{"formula": "NbS", "sg": "P-6m2", "case": "uniaxially strained by -0.75% along [1-100]", "xc": "HSE06", "cell volume per atom [Å3/atom]": 15.2, "experiment": "unstrained NbS (P-6m2): volume = 15.55 Å³/atom (diffraction)"}
{"formula": "Ag7Cu3", "sg": "C2/m", "case": "external pressure of 8 GPa", "xc": "HSE06", "cell volume per atom [Å3/atom]": 15.0}
{"formula": "Ba2GeSe2S2", "sg": "P21/m", "xc": "r2SCAN", "remark": "doubtful", "direction-averaged hole mass mh (harmonic mean) [mₑ]": 0.474}
{"formula": "SnWS3Se", "sg": "R3m", "xc": "r2SCAN+D3(BJ)", "calculated density [g/cc]": 6.334, "mean nearest-neighbour (NN) spacing [Å]": 2.518, "length of lattice vector a [Å]": 3.403, "unit-cell edge length c [Å]": 37.47, "average distance from the Sn site to its 6 nearest neighbors [Å]": 2.547}
{"formula": "MgLaNi2P2", "sg": "P-3m1", "xc": "SevenNet-l3i5 (machine-learned potential)", "formation enthalpy [eV/atom]": -0.91}
{"formula": "LaCoH5", "sg": "Immm", "case": "at 4 GPa", "xc": "PBEsol+DMFT", "long-time d-shell moment in the paramagnet (maximum over sites) [μ_B]": 0.201, "instantaneous d-shell moment (maximum over sites) [μ_B]": 1.309, "mass enhancement m*/m": 1.480}
{"formula": "Pt5Ni3", "sg": "P4/mmm", "case": "NM calculation", "xc": "r2SCAN", "remark": "doubtful: it includes the strain energy of another functional's geometry", "total energy minus that of the run with ferromagnetic starting moments [meV per Ni atom]": 171.4}
{"formula": "NpIn3", "sg": "Pm-3m", "xc": "PBEsol", "bulk elastic modulus [GPa]": 74}
{"formula": "MgHgSn2O6", "sg": "R3", "xc": "MACE-MPA-0 (machine-learned potential)", "elastic constant C44 [GPa]": 28.12, "Poisson's ratio (Voigt–Reuss–Hill average)": 0.342, "longitudinal sound velocity vl (polycrystalline) [km s⁻¹]": 5.111, "shear sound speed (polycrystalline) [km s⁻¹]": 2.505, "Debye characteristic temperature from elastic data [K]": 359.0}
{"formula": "Hg2Mg3SSe4", "sg": "R3m", "case": "uniaxially strained by +1.6% along [0001]", "xc": "PBEsol", "remark": "doubtful: the gap is so narrow that the bands may be crossed or inverted", "calculated min. direct gap [eV]": 0.124}
{"formula": "V2Cu3Pd3", "sg": "Fmmm", "xc": "MACE-MPA-0 (machine-learned potential)", "wavenumber of the lowest-lying optical phonon at the Brillouin zone centre (negative if imaginary) [1/cm]": 61.32}
{"formula": "ZnAl4As4S", "sg": "R3m", "xc": "HSE06", "calculated density [g/cc]": 3.742, "mean nearest-neighbour (NN) spacing [Å]": 2.408, "length of lattice vector a [Å]": 3.994, "unit-cell edge length c [Å]": 48.68, "average distance from the S site to its 4 nearest neighbors [Å]": 2.412}